Simulation summary

Formula; Symmetry; Case; Theory; Remark; Mean atomic volume [A^3/atom]; experiment
InAl2AsSb2; I-4m2; -; LDA; -; 28.0; -
Na4BaS2Cl2; No. 123; -; PBEsol; -; 29.5; -
h-BN; No. 194; at a pressure of 1.5 GPa; rev-vdW-DF2; -; 8.6; BN (P63/mmc) at ambient pressure: volume 9.04 Å³/atom (diffraction)
In5N2P3; No. 8; -; PBEsol; doubtful: it relaxed to a cell whose proportions differ from the given one's by over 8%; 21.2; -
Hf2Sn2S7Se; No. 8; -; PET-MAD-S 1.6 (machine-learned potential); -; 23.8; -
AuInO2; No. 194; -; PBEsol; -; 14.7; -
Cd2Zn2S3Se; No. 156; biaxially strained by +3% in the (0001) plane; PET-OMAD-S (machine-learned potential); -; 23.6; -
NaAs; No. 19; at a pressure of 1 GPa; PBEsol; -; 23.0; -
MoSSe; No. 164; -; PBE+D3(BJ); -; 18.5; -
NbSbI; R3m; -; PBE+D3(BJ); -; 26.4; -
ScInN2; R-3m; -; MACE-MPA-0 (machine-learned potential); -; 12.2; -
Ti2Nb2VN5; No. 107; biaxially strained by +1% in the (100) plane; PBEsol; -; 9.8; -
Mg2Hg2S3Se; No. 156; -; SevenNet-l3i5 (machine-learned potential); -; 26.0; -
Ga2SeS; No. 187; -0.8% axial strain in the [1-100] direction; MACE-MPA-0+D3(BJ) (machine-learned potential); -; 23.4; -
FeNi3AgAl3; P4mm; -; LDA; -; 11.7; -
Ti2Ga2SnGe; No. 99; -1% axial strain in the [110] direction; SevenNet-l3i5 (machine-learned potential); -; 17.9; -
Ca3Mn2O7; No. 63; biaxially strained by -3.6% in the (001) plane; PBEsol; -; 10.5; unstrained Ca3Mn2O7 (Cmcm): volume 11.21 Å³/atom (diffraction)
InSbSe2Te; No. 160; biaxially strained by -1% in the (0001) plane; MACE-MPA-0+D3(BJ) (machine-learned potential); -; 27.4; -
W2CoNi; No. 47; biaxially strained by +1.5% in the (001) plane; PBE; -; 13.6; -
PbSe; Cmcm; -; rev-vdW-DF2; -; 28.7; PbSe (Fm-3m): volume 28.67 Å³/atom (298 K, diffraction)
TaNbSb2; No. 9; -; PET-OMat-S+D3(BJ) (machine-learned potential); -; 20.8; -
IrNiGeSi; No. 11; -; PBE; -; 14.3; -
LiSbF2Br2; No. 99; -; PBE+D3(BJ); -; 19.5; -
Ga7P4As2Sb; No. 160; -0.75% axial strain in the [0001] direction; PET-OMAD-S+D3(BJ) (machine-learned potential); -; 21.2; -
In2Al3NP4; No. 8; biaxially strained by -1% in the (010) plane; PBEsol; -; 19.6; -
C15 MgZn2; Fd-3m; -1% biaxial strain in the (001) plane; PBE; -; 16.0; unstrained MgZn2 (P63/mmc): volume 16.23 Å³/atom (diffraction)
MgZnAl4Te8; F-43m; -; MACE-MPA-0 (machine-learned potential); -; 28.7; -
Sb6Se2Te7; C2/m; -; r2SCAN+D3(BJ); -; 31.6; -
alpha-AlPO4; -; -; SevenNet-0 (machine-learned potential); -; 13.8; volume 12.88 Å³/atom (298 K, diffraction)
RuFe; Pm-3m; -; PBE; -; 13.0; -
B2 LiAg; -; -; MACE-MPA-0 (machine-learned potential); -; 16.1; volume 15.90 Å³/atom (diffraction)
Cs2PNO6; Pm; -; PBEsol; -; 22.4; -